Simulation summary

CI₃F (Pnma) | r2SCAN+D3(BJ) | average volume per atom 32.0 Å³ per atom
Na₃AlF₆ (sodium hexafluoroaluminate) (I4/mmm), at a pressure of 15 GPa | r2SCAN | average volume per atom 11.5 Å³ per atom; vs observed: Na3AlF6 (P21/c) at ambient pressure: volume 11.72 Å³/atom (diffraction)
SrHOCl (P63mc), +2.25% biaxial strain in the (11-20) plane | HSE06 | average volume per atom 19.4 Å³ per atom
AuCu₄In (Cmmm) | r2SCAN+rVV10 | average volume per atom 13.8 Å³ per atom
perovskite SrBiO₃ | HSE06 | average volume per atom 15.4 Å³ per atom; vs observed: volume 15.38 Å³/atom (diffraction)
W2MoS2Se2Te2 (P3m1), -1.5% biaxial strain in the (0001) plane | rev-vdW-DF2 | average volume per atom 21.3 Å³ per atom
Cu₂Sn₂Te₃ (P2₁/c) | PBEsol | average volume per atom 24.4 Å³ per atom
Al₆AsSb₅ (Pmm2) | PBEsol | average volume per atom 28.2 Å³ per atom
α-zirconium | WC | average volume per atom 22.4 Å³ per atom; vs observed: volume 23.28 Å³/atom (diffraction)
Re₃Pt₁₂Cu (P4/mmm) | PET-OMat-S (machine-learned potential) | average volume per atom 15.3 Å³ per atom
W₄S₃Se₅ (Pm), (001) biaxial strain, ε = +1.6% | GFN1-xTB (tight binding) | average volume per atom 18.5 Å³ per atom
LiAg₂ (Fd3̄m) | LDA | average volume per atom 18.0 Å³ per atom